optB88-vdW predicts that alpha-BiI (strained +1.2% in shear between [010] and [100]) has a calculated lowest direct bandgap of 0.693 eV. Experiment gives BiI (C2/m) a band gap of 0.17 eV (roughly, a direct gap, at 80 K, by angle-resolved photoemission, on a single crystal).
HSEsol gives cubic CsMgF₃ (cesium magnesium fluoride) (space group #221) a calculated lowest direct bandgap of 8.953 eV.
HSE06@PBE predicts that tetragonal HCl (space group #107) (at p = 2 GPa) has a calculated lowest direct bandgap of 6.757 eV.
PBE0@PBE gives a free-standing 2D crystal of WO₂ (tungsten oxide) a calculated lowest direct bandgap of 3.390 eV.